Simulation summary

According to r²SCAN+U, CoRbO2 [C2/c] has a volume per atom of 17.4 Å3/atom.
In the lab, NiBaO3 (P63/mmc) shows a volume of 13.20 Å³/atom (diffraction). According to r²SCAN, hexagonal perovskite NiBaO3 has a volume per atom of 13.2 Å3/atom.
Measurements on PrB2O4Cl (P-1) find a volume of 13.12 Å³/atom (diffraction). At the r²SCAN+rVV10 level, PrB2O4Cl [P-1] shows a volume per atom of 13.1 Å3/atom.
According to GGA-PBEsol, Ti2LaRbO6 [Amm2] has a volume per atom of 12.1 Å3/atom.
According to r²SCAN, Co5SrSi3 [Cmcm] (without spin polarization) has a volume per atom of 13.7 Å3/atom.
At the r²SCAN level, BaSi5PN9 [Cm] shows a volume per atom of 11.8 Å3/atom.
According to r²SCAN+U, Ti2CrMgO6 [P1] has a volume per atom of 10.2 Å3/atom.
At the r²SCAN level, MgLi2Cl4 [Imma] shows a volume per atom of 20.2 Å3/atom.
According to r²SCAN, LaK3F6 [P-3m1] has a volume per atom of 18.5 Å3/atom.
At the GGA-PBE level, Ni2CeSb2 [P4/nmm] shows a volume per atom of 20.1 Å3/atom.
At the r²SCAN+U level, Pd2Mn2K3F12 [P1] shows a volume per atom of 15.2 Å3/atom.
Experimentally, PdF4 (Fdd2) has a volume of 12.57 Å³/atom (diffraction). At the r²SCAN level, PdF4 [I4/mmm] shows a volume per atom of 12.6 Å3/atom.
According to r²SCAN, Li5Cl2F3 [P4/nmm] has a volume per atom of 12.3 Å3/atom.
According to r²SCAN+rVV10, RbAgCuF5 [C2/c] has a volume per atom of 14.8 Å3/atom.
When AlCaLiF6 (P-31c) is measured, the volume is 11.63 Å³/atom (diffraction). According to r²SCAN, AlCaLiF6 [P312] has a volume per atom of 11.5 Å3/atom.
At the r²SCAN level, MgLiFrI4 [I222] shows a volume per atom of 47.2 Å3/atom.